Calculated properties

r2SCAN+D3(BJ) run on Cd3SeTe2 (P3m1) finished: mean atomic volume = 32.5 Å3/atom
EAM (force field) run on B2 NiAl (Pm3̄m, cubic), biaxially strained by +1.5% in the (001) plane finished: strain energy per atom = 2.021 meV atom⁻¹, mean in-plane stress σ∥ (positive = tensile) = 1.980 GPa
DFT-PBEsol run on NbHf3O8 (C222), +2.4% uniaxial strain along [100], other dimensions held finished: nearest-neighbor distance averaged over all atoms = 2.060 angstrom, shortest bond length from Hf to its first coordination sphere = 2.065 angstrom, distance from hafnium to the furthest atom in its first coordination sphere = 2.117 angstrom
DFT-PBEsol run on FeCr2Se4 (C2/m), -3% biaxial strain in the (010) plane finished: N(E) within ~0.2 eV of EF = 0.901 states/eV per atom
PET-OMat-S (machine-learned potential) run on L12 TiNi3 (Pm-3m) finished: vL (polycrystal) = 6.307 km/s, polycrystalline transverse sound velocity = 3.405 km/s, Debye temperature from elastic constants = 499.0 K
revPBE run on thiospinel CuCr₂S₄ finished: N(E) within ~0.4 eV of EF = 0.404 states/eV per atom, spin polarization near the Fermi level = 81.49 %, largest local magnetic moment (spin contribution) = 2.579 μB
EAM (force field) run on Fe6PtNi (P4/mmm) (remark: doubtful: it relaxed to a cell whose proportions differ from the given one's by over 8%) finished: mean atomic volume = 11.5 Å3/atom
DFT-PBE run on layered LiCoO2 (R-3m), +1% biaxial strain in the (0001) plane (remark: doubtful) finished: direction-averaged optical dielectric constant = 8.632, long-wavelength index of refraction (isotropic average) = 2.938
DFT-PBE run on Pd₂AgAu (Fm3̄m, cubic) (remark: doubtful) finished: N(E) within ~0.2 eV of EF = 0.534 states/eV per atom, average vF = 3.259 10⁵ m/s
DFT-PBEsol run on GeZrO₃ (Pm3̄m, cubic), using the SnZrO₃ cell parameters finished: ν (Hill average) = 0.308, vL (polycrystal) = 6.888 km/s, polycrystalline transverse sound velocity = 3.628 km/s, Debye temperature from elastic constants = 501.2 K
PET-OMat-S (machine-learned potential) run on RuPdNi₂Ge₄ (Pm, monoclinic), (001) biaxial strain, ε∥ = -2.25%, ε⊥ = 0 finished: strain energy per atom = 15.94 meV atom⁻¹, mean in-plane stress σ∥ (positive = tensile) = -8.119 GPa
WC run on HfZr₂SiO₈ (Cm, monoclinic) finished: calculated minimum direct band gap = 3.557 eV
DFT-PBEsol run on Ti₂PdAu (Pmm2, orthorhombic) finished: N(E) within ~0.2 eV of EF = 1.129 states/eV per atom, average vF = 2.647 10⁵ m/s
r2SCAN+SOC run on antifluorite Mg2Sn (Fm-3m) (remark: doubtful) finished: vL (polycrystal) = 4.968 km/s, polycrystalline transverse sound velocity = 2.986 km/s, Debye temperature from elastic constants = 332.7 K [measured: Debye temperature 340 K (from elastic constants, from measured elastic constants)]
SevenNet-l3i5 (machine-learned potential) run on ScTaGa2As2 (F222), +1% biaxial strain in the (100) plane finished: strain energy per atom = 1.698 meV atom⁻¹, mean in-plane stress σ∥ (positive = tensile) = 1.515 GPa
PET-OMAD-S (machine-learned potential) run on Sr₆GaN₅ (P6₃/mcm, hexagonal) finished: mean atomic volume = 20.4 Å3/atom [measured: volume 20.85 Å³/atom (173 K, diffraction)]